DFT results

PBE run on SiC (P3m1, no. 156), under 4.5 GPa finished: hole effective mass mh* harmonically averaged over directions = 0.576 m_e [experiment: SiC (4H, P63mc) at ambient pressure: hole mass 1 m_e (300 K)]
r2SCAN+rVV10 run on Ga2Al4N3Sb3 (P3m1, no. 156), under 2 GPa finished: atomic volume = 17.0 Å3/atom
PBE run on Ba2ZrNbO6 (P4/mmm, no. 123) finished: elastic constant C33 = 295.6 GPa, elastic constant C44 = 79.83 GPa
PBE run on VCrCN (R3m, no. 160), under 5 GPa finished: density of states within about 0.2 eV of the Fermi energy = 0.648 states/eV per atom, average vF = 2.392 10⁵ m/s, spin polarization near EF = 37.27 %, maximum spin magnetic moment on a single atom = 1.899 μB
r²SCAN run on BaIn2Te4, sheet, at the lattice parameters of BaBi2Te4 finished: E_vac − E_VBM = 6.10 eV
GFN1-xTB (tight binding) run on AlB5N3P3 (Amm2, no. 38), under 6 GPa finished: density of states within about 0.4 eV of the Fermi energy = 0.234 states/eV per atom
PBEsol run on FeCoPtNi (Pm, no. 6), -2.25% [100] uniaxial strain finished: density of states within about 0.4 eV of the Fermi energy = 1.077 states/eV per atom, spin polarization near EF = -39.90 %, maximum spin magnetic moment on a single atom = 2.772 μB
LDA (VWN) run on PtCoSi2 (Pmc2_1, no. 26) finished: calculated band gap = 0.00 eV
r²SCAN run on MgCdZnO3 (P3m1, no. 156), +2% (11-20) biaxial strain finished: hole effective mass mh* harmonically averaged over directions = 1.111 m_e, ΔE vs. the undeformed cell = 7.518 meV per atom, average in-plane normal stress (+ tensile, − compressive) = 5.624 GPa
r²SCAN run on Pb2GeSi (C2/m, no. 12) finished: average nearest-neighbor distance at the 4-coordinate Pb site = 2.916 angstrom
PBE run on Cd3SSeTe (P3m1, no. 156), at the lattice parameters of Hg3SSeTe finished: Hill shear modulus = 14.61 GPa, E_VRH = 38.79 GPa, elastic constant C11 = 59.87 GPa, elastic constant C12 = 27.54 GPa, elastic constant C13 = 23.68 GPa, elastic constant C33 = 67.16 GPa
PET-OMAD-S+D3(BJ) (machine-learned potential) run on InGaPSb (Pmm2), -2.4% biaxial strain in the (001) plane, other dimensions held (remark: without LO-TO splitting) finished: highest optical phonon frequency at Γ = 340 cm⁻¹
PBE run on RuNiCu (P3m1, no. 156), at the lattice parameters of CoNiCu finished: calculated band gap = 0.00 eV
PBE run on InGaAsSb (Pmm2, no. 25) (remark: without LO-TO splitting) finished: highest optical phonon frequency at Γ = 214 cm⁻¹
PBEsol+U run on cubic CaTiO3 finished: calculated direct gap Eg,dir = 2.711 eV [experiment: CaTiO3 (orthorhombic perovskite, Pnma): smallest direct gap 3.5 eV (Gamma-Gamma, approximate)]
rev-vdW-DF2 run on NbReS2Se2 (Cm) finished: average electron effective mass = 0.64 m_e
PBE run on LaBa2NbO6 (P4/mmm) finished: atomic volume = 17.0 Å3/atom [experiment: LaBa2NbO6 (C2/m): volume 16.10 Å³/atom (diffraction)]
PBEsol run on TiRuIrAl (P4mm, no. 99), +3% [001] uniaxial strain, lateral dimensions fixed finished: lowest optical-branch frequency at the BZ center (negative for an imaginary mode) = 134.6 cm⁻¹
PBE run on InGaAl2S6 (R3, no. 146) finished: crystallographic density Dx = 3.741 g/cm3, mean nearest-neighbour (NN) spacing = 2.414 angstrom, cell length a = 6.252 angstrom, unit-cell parameter c = 16.95 angstrom, mean distance between the S site and its first-shell neighbors = 2.478 angstrom
PBE run on EuNi2As2 (I4/mmm) finished: atomic volume = 17.1 Å3/atom
MS2 run on MnHI (P6_3/mmc, no. 194) finished: magnetization M = 1.67 μB per atom
r²SCAN run on HfTa2NbN4 (P-6m2, no. 187), ordering with P-6m2 symmetry, 20% of pairs unlike (remark: doubtful: it includes the strain energy of another functional's geometry) finished: energy relative to the P3m1 ordering with 20% unlike pairs = 2.521 meV per atom
PBE run on HgMg2SeTe2 (I-4m2, no. 119) (remark: without LO-TO splitting) finished: highest optical phonon frequency at Γ = 267 cm⁻¹
r2SCAN+D3(BJ) run on RuO4 (C2/c, no. 15), +1.5% (100) biaxial strain finished: longest Ru–neighbour distance in the first coordination sphere = 1.689 angstrom, strain component in the direction normal to (100) = -0.913 %